Simulation summary

Q: What does PBEsol give for tetragonal lead titanate (biaxially strained by +1% in the (001) plane)?
A: The C13 is 72.27 GPa, the C33 is 61.07 GPa, the C44 is 50.45 GPa, the strain energy is 1.003 meV atom⁻¹, the average in-plane normal stress (+ tensile, − compressive) is 1.387 GPa and the isotropic Poisson ratio (VRH) is 0.262.
In experiments on unstrained PbTiO3 (P4mm), the C44 is 65 GPa (single crystal, Brillouin scattering). In experiments on unstrained PbTiO3 (perovskite, P4mm), the Poisson's ratio is 0.2 (ceramic, approximate). In experiments on unstrained PbTiO3 (tetragonal, P4mm), the C13 is 70 GPa and the C33 is 66 GPa.

Q: What does PBEsol give for L10 TiGa?
A: The C13 is 97.28 GPa, the C33 is 198.2 GPa, the C44 is 116.9 GPa, the isotropic Poisson ratio (VRH) is 0.255, the longitudinal acoustic velocity (polycrystalline average) is 5.949 km/s and the polycrystalline transverse sound velocity is 3.411 km/s.

Q: What does PBE give for hcp scandium?
A: The C13 is 30.44 GPa, the C33 is 99.57 GPa, the C44 is 27.94 GPa, the isotropic Poisson ratio (VRH) is 0.269, the longitudinal acoustic velocity (polycrystalline average) is 5.633 km/s and the polycrystalline transverse sound velocity is 3.165 km/s.
As measured, it has a C13 of 29.4 GPa (single crystal), a C33 of 107 GPa (hcp, 300 K), a C44 of 27.7 GPa (single crystal), a Poisson's ratio of 0.268 (single crystal, Hill average of measured single-crystal constants), a longitudinal speed of sound of 5.57 km/s (polycrystal, transducer transit time) and a transverse speed of sound of 3.07 km/s (polycrystal, transducer transit time).

Task: estimate the r2SCAN result for TaNbC2 (space group P4/mmm).
Answer: C13 113.2 GPa, C33 762.5 GPa, C44 197.8 GPa, isotropic Poisson ratio (VRH) 0.204, longitudinal acoustic velocity (polycrystalline average) 7.627 km/s and polycrystalline transverse sound velocity 4.652 km/s

Q: What does PBEsol give for wurtzite ZnS (space group P63mc) (at 5 GPa)?
A: The C13 is 67.61 GPa, the C33 is 173.4 GPa, the C44 is 26.75 GPa, the isotropic Poisson ratio (VRH) is 0.352, the longitudinal acoustic velocity (polycrystalline average) is 5.676 km/s and the polycrystalline transverse sound velocity is 2.709 km/s.
When ZnS (F-43m) at ambient pressure is measured, the longitudinal speed of sound is 5.4 km/s (from the elastic moduli and density). When ZnS (P63mc) at ambient pressure is measured, the C13 is 50.9 GPa, the C33 is 138 GPa (single crystal, ultrasonic), the C44 is 28.6 GPa and the Poisson's ratio is 0.31 (single crystal). When ZnS (sphalerite, F-43m) at ambient pressure is measured, the transverse speed of sound is 2.56 km/s (mean value for mineral).

Task: estimate the PBEsol result for RhIrAgCu (space group P3m1, trigonal).
Answer: C13 128.4 GPa, C33 328.1 GPa, C44 51.33 GPa, free-carrier plasma energy averaged over all directions 5.781 eV, bare in-plane plasma frequency ω_p,ab 6.012 eV and bare c-axis plasma frequency ω_p,c 5.291 eV

Q: What does PBEsol give for YGaN2 (space group P-4m2, tetragonal)?
A: The C13 is 119.7 GPa, the C33 is 171.6 GPa, the C44 is 27.00 GPa, the isotropic Poisson ratio (VRH) is 0.390, the longitudinal acoustic velocity (polycrystalline average) is 5.817 km/s and the polycrystalline transverse sound velocity is 2.473 km/s.

Task: estimate the PBEsol result for wurtzite cadmium selenide (space group P63mc, hexagonal) (at p = 4 GPa).
Answer: C13 57.87 GPa, C33 98.92 GPa, C44 10.22 GPa, isotropic Poisson ratio (VRH) 0.422, longitudinal acoustic velocity (polycrystalline average) 3.780 km/s and polycrystalline transverse sound velocity 1.386 km/s
Experimentally, CdSe (P63mc) at ambient pressure has a C13 of 39.26 GPa (single crystal, 298 K), a C44 of 13.15 GPa (single crystal, 300 K), a Poisson's ratio of 0.38 (polycrystal, 295 K, from pulse-echo speeds of sound) and a longitudinal speed of sound of 3.86 km/s (300 K). Experimentally, CdSe (hexagonal, P63mc) at ambient pressure has a C33 of 84.3 GPa (single crystal, 298 K). Experimentally, CdSe (hexagonal, class 6mm, P63mc) at ambient pressure has a transverse speed of sound of 1540 m/s (piezoelectrically stiffened shear mode v4D).

Q: What does PBEsol give for hcp hafnium (space group P63/mmc, hexagonal) (at p = 4.5 GPa)?
A: The C13 is 86.02 GPa, the C33 is 229.3 GPa, the C44 is 50.60 GPa, the isotropic Poisson ratio (VRH) is 0.306, the longitudinal acoustic velocity (polycrystalline average) is 3.808 km/s and the polycrystalline transverse sound velocity is 2.013 km/s.
When Hf (P63/mmc) at ambient pressure is measured, the C33 is 197 GPa (experimental value quoted from Landolt-Börnstein) and the longitudinal speed of sound is 3671 m/s. When Hf (hcp, P63/mmc) at ambient pressure is measured, the C13 is 66.1 GPa (single crystal, 298 K, contains 4.1 mass% Zr), the C44 is 55.7 GPa (298 K), the Poisson's ratio is 0.26 (298 K) and the transverse speed of sound is 2000 m/s.

Q: What does PBEsol give for InBN2 (space group P-4m2, tetragonal)?
A: The C13 is 155.2 GPa, the C33 is 429.8 GPa, the C44 is 119.3 GPa, the isotropic Poisson ratio (VRH) is 0.278, the longitudinal acoustic velocity (polycrystalline average) is 7.595 km/s and the polycrystalline transverse sound velocity is 4.210 km/s.

Q: What does PBE give for BaAlGa (space group P-6m2, hexagonal)?
A: The C13 is 15.06 GPa, the C33 is 60.23 GPa, the C44 is 22.32 GPa, the isotropic Poisson ratio (VRH) is 0.225, the longitudinal acoustic velocity (polycrystalline average) is 4.023 km/s and the polycrystalline transverse sound velocity is 2.398 km/s.

Task: estimate the PBEsol+D3 result for Ca2AsBr (space group R-3m, rhombohedral).
Answer: C13 26.56 GPa, C33 56.39 GPa, C44 27.51 GPa, isotropic Poisson ratio (VRH) 0.243, longitudinal acoustic velocity (polycrystalline average) 4.468 km/s and polycrystalline transverse sound velocity 2.602 km/s